Computed values

PET-OMat-S (machine-learned potential) predicts that cubic Ba2CoWO6 (Fm-3m) has a mean atomic volume of 13.9 Å³ per atom. In experiments on Ba2CoWO6 (Fm-3m), the volume is 13.33 Å³/atom (diffraction). DFT-r2SCAN gives monoclinic HgZn2Te3 (Cc) a mean atomic volume of 30.6 Å³ per atom. DFT-r2SCAN gives hexagonal LaIrAl (P-62m) a mean atomic volume of 20.9 Å³ per atom. PET-OMat-S (machine-learned potential) predicts that monoclinic K4NiO4 (C2/m) has a mean atomic volume of 18.9 Å³ per atom. r2SCAN+rVV10 predicts that Pt3Al (Pm-3m) has a mean atomic volume of 14.6 Å³ per atom. DFT-r2SCAN gives orthorhombic MoWRu4Ni4 (Amm2) a mean atomic volume of 12.8 Å³ per atom. DFT-r2SCAN gives cubic SnPo (F-43m) a mean atomic volume of 48.4 Å³ per atom. SevenNet-0 (machine-learned potential) predicts that Sc2IrRu3As4 (C222) has a mean atomic volume of 17.1 Å³ per atom. PET-MAD-S 1.6 (machine-learned potential) gives monoclinic Y2Ga3ScN6 (C2) a mean atomic volume of 11.6 Å³ per atom. DFT-r2SCAN predicts that ZrCuSn (P-6m2) has a mean atomic volume of 18.8 Å³ per atom. vdW-DF3-opt2 predicts that Hf4Fe2PdPtSb4 (I-4) has a mean atomic volume of 19.8 Å³ per atom. DFT-r2SCAN gives orthorhombic Cs2MgPbAsP (Pmm2) a mean atomic volume of 34.0 Å³ per atom. SevenNet-l3i5 (machine-learned potential) predicts that orthorhombic Sc3PdO (Cmcm) has a mean atomic volume of 17.1 Å³ per atom. DFT-PBEsol gives tetragonal V4SiSb2 (I4/mcm) a mean atomic volume of 15.7 Å³ per atom. HISS predicts that C40 TiSi2 (P6222) has a mean atomic volume of 13.7 Å³ per atom. Measurements on TiSi2 (Fddd) find a volume of 14.14 Å³/atom (diffraction). DFT-PBEsol predicts that rhombohedral Sr5Ca3Ni2S12 (R32) has a mean atomic volume of 22.0 Å³ per atom. vdW-DF-cx predicts that orthorhombic CsRbTe3 (Cmc2_1) has a mean atomic volume of 41.9 Å³ per atom. DFT-r2SCAN predicts that monoclinic Ca2ScCu9 (C2/m) has a mean atomic volume of 15.2 Å³ per atom. MACE-MPA-0 (machine-learned potential) predicts that orthorhombic Ti2In2AgAl3 (Pmmm) has a mean atomic volume of 17.5 Å³ per atom. DFT-PBEsol gives orthorhombic Ir6Rh6TiAl3 (Fmm2) a mean atomic volume of 13.8 Å³ per atom. MACE-MPA-0 (machine-learned potential) predicts that orthorhombic Nb4Mo3Fe (Pmmm) has a mean atomic volume of 16.4 Å³ per atom. DFT-PBEsol gives tetragonal Ga4NbVP2O16 (I-4) a mean atomic volume of 17.6 Å³ per atom. EAM (force field) predicts that AgAl5 (P-3m1) has a mean atomic volume of 16.6 Å³ per atom. DFT-r2SCAN gives K2Hf2BrCl5 (Amm2) a mean atomic volume of 26.7 Å³ per atom. DFT-PBEsol gives TiMoCo6Al4 (I4/mmm) a mean atomic volume of 11.7 Å³ per atom. DFT-PBEsol predicts that tetragonal Nb2Co (I4/mcm) has a mean atomic volume of 15.1 Å³ per atom. DFT-r2SCAN predicts that orthorhombic Pd2Pt6Si (Immm) has a mean atomic volume of 14.9 Å³ per atom. BEEF-vdW gives orthorhombic CaTiO3 (Pnma) a mean atomic volume of 11.6 Å³ per atom. When it is measured, the volume is 11.17 Å³/atom (298 K, diffraction). PET-OMAD-S (machine-learned potential) predicts that tetragonal Cu2AgIn2Sn (P-4m2) has a mean atomic volume of 19.6 Å³ per atom. MACE-MPA-0 (machine-learned potential) gives Co3CuSn6 (P3m1) a mean atomic volume of 19.3 Å³ per atom. DFT-PBEsol predicts that trigonal FeCo3Ni2 (P3m1) has a mean atomic volume of 10.5 Å³ per atom. DFT-r2SCAN predicts that rhombohedral AuCrTe2 (R-3m) has a mean atomic volume of 28.4 Å³ per atom.